CoAu2InSb (P3m1) / WC / net spin moment: 0.3 μB per atom
cubic Laves phase LuAl2 (Fd-3m) / MS2 / computed VBM–CBM gap: 0.0 eV [measured: band gap 0 eV (a metal, no gap)]
NbRe5 (Cmmm) / DFT-PBEsol / computed VBM–CBM gap: 0.0 eV
Li3Hg (Fm-3m) / PBE+D3(BJ) / lowest zone-centre optic mode frequency (negative when imaginary): 193.1 1/cm
SnMoS4 (P-6m2), at the lattice parameters of TiMoS4 / optB88-vdW / electronic density of states near the Fermi level (within about 0.2 eV): 0.165 states/eV per atom
Cd2Zn5STe6 (R3m) / DFT-PBE / computed VBM–CBM gap: 0.2 eV
TiNbAl6 (C2/m), at 8 GPa / DFT-PBEsol / electronic density of states near the Fermi level (within about 0.2 eV): 0.314 states/eV per atom
La4S3Te3 (R3m) / PBE+D3(BJ) / hole effective mass mh* harmonically averaged over directions: 1.823 m₀ / VRH shear modulus G: 12.85 GPa / VRH-averaged elastic modulus E: 33.86 GPa / elastic stiffness coefficient c11: 65.02 GPa / elastic stiffness coefficient c12: 22.54 GPa
LiAuTa2O6 (R3) / WC (remark: doubtful: it includes the strain energy of another functional's geometry) / heat of formation: -2.2 eV atom⁻¹
HfTiN (Cmmm) / TPSS / electronic density of states near the Fermi level (within about 0.2 eV): 0.455 states/eV per atom
LaAgPb5 (P4/mmm), (001) in-plane biaxial strain of -0.75% / DFT-r2SCAN / electronic density of states near the Fermi level (within about 0.2 eV): 0.429 states/eV per atom
PbO (P42/mmc) / PET-OMat-S (machine-learned potential) / VRH shear modulus G: 20.06 GPa / VRH-averaged elastic modulus E: 53.65 GPa / elastic stiffness coefficient c11: 81.06 GPa / elastic stiffness coefficient c12: 16.88 GPa / elastic stiffness coefficient c13: 48.55 GPa / elastic stiffness coefficient c33: 160.0 GPa